## AlSiTe (R-3m)
rev-vdW-DF2 results
mass per unit volume: 3.702 g/cc
mean distance to the closest neighbouring atom: 2.511 Å
a: 4.008 Å
c lattice constant: 35.33 Å
Te-site bond length averaged over the 3 nearest neighbours: 2.663 Å

## Au2K2Se3S (Amm2), at the lattice parameters of Rb2Au2Se3S
PET-OMat-S (machine-learned potential) results
remark: without LO-TO splitting
highest Γ-point phonon frequency: 294 cm^-1

## Al2CaTe4 (P4/nbm)
DFT (PBEsol) results
remark: doubtful
electron effective mass m*: 0.24 m_e

## NiPt2Zr (P4/mmm)
optPBE-vdW results
B0: 199 GPa

## Zr2MoN (Immm)
optPBE-vdW results
density of states within about 0.2 eV of the Fermi energy: 0.740 states/eV per atom
average band velocity magnitude at EF: 2.990 10⁵ m/s

## B4PBiSb2 (R3m)
DFT-LDA results
frequency of the lowest Γ-point optical mode (negative values denote imaginary frequencies): 69.03 cm^-1

## SnHfS2Se2 (Pm)
rev-vdW-DF2 results
V/N: 24.6 A^3/atom

## monoclinic gallium(III) sulfide, +2.4% (001) biaxial strain, out-of-plane dimension fixed
r2SCAN meta-GGA results
remark: doubtful: two programs disagree under PBEsol
mean distance to the closest neighbouring atom: 2.255 Å
d_min(Ga–first shell): 2.211 Å

## Hf3S2Se3Te (P3m1), -1.6% biaxial strain in the (0001) plane
rVV10 results
V/N: 25.0 A^3/atom

## Cd4O3S (I-42m), 12 GPa
HISS results
computed bandgap: 2.06 eV

## chalcopyrite copper aluminum disulfide (I-42d), biaxial ε∥ = +1.5%, (110) plane
HSE06 hybrid DFT results
remark: without LO-TO splitting
highest Γ-point phonon frequency: 433 cm^-1
measured: unstrained CuAlS2 (I-42d): highest zone-centre phonon = 446 cm⁻¹ (single crystal, 300 K, Raman scattering)

## AlGa4N4Sb (R3m)
DFT (PBEsol) results
remark: without LO-TO splitting
highest Γ-point phonon frequency: 697 cm^-1

## Al2AsSb (Pmn21), 1.5 GPa
PET-OMAD-S (machine-learned potential) results
mean phonon thermal conductivity κph at a temperature of 300 K: 21.24 W m-1 K-1
κl,avg (300 K, no isotope scattering): 21.49 W m-1 K-1

## Ir5Mo (Cmmm), 8 GPa
DFT (PBEsol) results
frequency of the lowest Γ-point optical mode (negative values denote imaginary frequencies): 115.8 cm^-1

## InSc2N3 (P-3m1)
r2SCAN meta-GGA results
mass per unit volume: 5.751 g/cc
mean distance to the closest neighbouring atom: 2.266 Å
a: 3.240 Å
c lattice constant: 7.839 Å
In-site bond length averaged over the 6 nearest neighbours: 2.318 Å

## CaSrF4 (P4/mmm)
r2SCAN meta-GGA results
remark: doubtful
mean phonon thermal conductivity κph at a temperature of 300 K: 5.893 W m-1 K-1
in-plane (⊥ c) lattice thermal conductivity at 300 K: 6.447 W m-1 K-1
lattice thermal conductivity parallel to c (300 K): 4.785 W m-1 K-1
κl,avg (300 K, no isotope scattering): 5.905 W m-1 K-1
measured: CaSrF4 (alloy, Fm-3m): thermal conductivity = 3.38 W/(m K) (295 K)